r2SCAN meta-GGA run on monoclinic Y2NiVO6 (P21/c, monoclinic) finished: heat of formation = -3.02 eV atom⁻¹
DFT (PBE) run on alpha-cristobalite aluminium orthophosphate finished: heat of formation = -2.63 eV atom⁻¹ [observed: AlPO4 (P3221): formation enthalpy = -1734 kJ/mol (298.15 K, HF solution calorimetry of Juza et al.)]
r²SCAN+U run on VPO3 (P-31c) finished: heat of formation = -2.32 eV atom⁻¹
r²SCAN+rVV10 run on hexagonal CsRbLu2O4 (P-6m2, hexagonal) finished: heat of formation = -2.98 eV atom⁻¹
r2SCAN meta-GGA run on BaRh2Ge2 (I4/mmm) finished: heat of formation = -0.82 eV atom⁻¹
DFT (PBE) run on LaIr4B4 (P42/n) finished: heat of formation = -0.57 eV atom⁻¹
r²SCAN+rVV10 run on vacancy-ordered double perovskite rubidium hexachloropalladate(IV) (Fm-3m, cubic) finished: heat of formation = -1.49 eV atom⁻¹
r²SCAN+rVV10 run on orthorhombic HfSCl (Pmmn, orthorhombic), no spin finished: heat of formation = -1.91 eV atom⁻¹